| formula | space group | case | method | remark | result | expt. |
|---|---|---|---|---|---|---|
| ordered PtSe0.5Te1.5 | Pm | - | r²SCAN | - | density of states within about 0.4 eV of the Fermi level 0.302 states/eV per atom | - |
| Mo3P | I-42m | under uniaxial strain of -2.25% in the [001] direction | r2SCAN+D3(BJ)-ATM | - | density of states within about 0.4 eV of the Fermi level 0.647 states/eV per atom | - |
| pyrite-type PdSe2 | - | - | PBE+rVV10L | - | density of states within about 0.4 eV of the Fermi level 0.579 states/eV per atom | - |
| CSi5 | P-6m2 | - | r²SCAN | - | density of states within about 0.4 eV of the Fermi level 0.104 states/eV per atom | - |
| cubic V4GaS8 | - | - | GGA-PBEsol | doubtful: the average over energy may be far from the value at the Fermi level itself, and can even change the other way | density of states within about 0.4 eV of the Fermi level 0.413 states/eV per atom; spin polarisation near the Fermi level -25.51 % | - |
| TiNi4As2 | P4_2/mnm | +3% uniaxial deformation along [110], cell otherwise fixed | GGA-PBE | - | density of states within about 0.4 eV of the Fermi level 0.909 states/eV per atom; energy relative to the unstrained cell 8.200 meV/atom; uniaxial stress, positive in tension 6.206 GPa | - |
| Li2Pt7Pd7 | Cm | +1.6% equibiaxial strain in (010) | GGA-PBEsol | - | density of states within about 0.4 eV of the Fermi level 1.111 states/eV per atom | - |
| MnNiF4 | P4/nbm | - | GGA-PBEsol | doubtful | density of states within about 0.4 eV of the Fermi level 0.576 states/eV per atom; spin polarisation near the Fermi level 100 % | - |
| ordered Hf0.25Ti0.75N | C2/m | +2.4% equibiaxial strain in (100) | GGA-PBEsol | - | density of states within about 0.4 eV of the Fermi level 0.405 states/eV per atom; energy relative to the unstrained cell 18.36 meV/atom; mean in-plane stress, positive in tension 12.14 GPa | - |
| Pb8C7Ge | P3m1 | pressure: 6 GPa | GGA-PBE | - | density of states within about 0.4 eV of the Fermi level 0.190 states/eV per atom | - |
| AuAlS2 | P4/mmm | - | DFT-LDA | - | density of states within about 0.4 eV of the Fermi level 0.325 states/eV per atom | - |
| FeB-type HfSi | - | - | GGA-PBE | - | density of states within about 0.4 eV of the Fermi level 0.265 states/eV per atom | - |
| ordered W0.75Mo0.25Ge0.25Si1.75 | Cm | - | r2SCAN+rVV10 | - | density of states within about 0.4 eV of the Fermi level 0.107 states/eV per atom | - |
| Hf5NbN6 | P-3m1 | +1% biaxial strain in the (0001) plane, other dimensions held | WC | - | density of states within about 0.4 eV of the Fermi level 0.325 states/eV per atom | - |
| W4Mo3N7 | P3m1 | - | r²SCAN | - | density of states within about 0.4 eV of the Fermi level 0.532 states/eV per atom; energy relative to the P-6m2 order with 21% unlike pairs 6.798 meV/atom | - |
| IrCo2Cu2Al10 | P4mm | +3% biaxial strain parallel to (001), zero out-of-plane strain | DFT-LDA | - | density of states within about 0.4 eV of the Fermi level 0.456 states/eV per atom | - |
| TiPt3SSe7 | Pm | +1.6% uniaxial strain along [010] | DFT-LDA | - | density of states within about 0.4 eV of the Fermi level 0.242 states/eV per atom | - |
| Co3C | Pnma | - | WC | - | density of states within about 0.4 eV of the Fermi level 1.081 states/eV per atom; spin polarisation near the Fermi level -56.01 %; largest spin moment on one atom 1.115 μB | - |
| Ru4RhCoAl6 | P4mm | +2.25% biaxial strain parallel to (001), zero out-of-plane strain | GGA-PBE | doubtful | density of states within about 0.4 eV of the Fermi level 0.577 states/eV per atom | - |
| ordered Sn0.25Si1.25Ge0.5C | P3m1 | - | GFN1-xTB (tight binding) | - | density of states within about 0.4 eV of the Fermi level 0.090 states/eV per atom; shear modulus (Hill average) 57.85 GPa; Young's modulus (Hill average) 150.5 GPa; elastic constant C11 210.5 GPa; elastic constant C12 68.44 GPa; elastic constant C13 79.55 GPa | - |
| YFe3 | R-3m | under uniaxial strain of +0.75% in the [0001] direction | r²SCAN | - | density of states within about 0.4 eV of the Fermi level 0.881 states/eV per atom; spin polarisation near the Fermi level -65.22 %; largest spin moment on one atom 2.713 μB; energy relative to the unstrained cell 0.492 meV/atom; uniaxial stress, positive in tension 1.331 GPa | unstrained YFe3 (R-3m): ordered moment 1.77 μB (polycrystal, for Fe, 2 K, mean over Fe sites) |
| W3ZrSe4Te4 | P3m1 | - | PW91 | - | density of states within about 0.4 eV of the Fermi level 0.279 states/eV per atom | - |
| ZrTi3Ge4Si4 | C2 | +1% uniaxial strain along [001] | r2SCAN+rVV10 | - | density of states within about 0.4 eV of the Fermi level 0.348 states/eV per atom | - |
| TaNbTiN3 | P-6m2 | under uniaxial strain of -1% in the [11-20] direction | revTPSS | - | density of states within about 0.4 eV of the Fermi level 0.350 states/eV per atom; energy relative to the unstrained cell 1.814 meV/atom; uniaxial stress, positive in tension -5.213 GPa | - |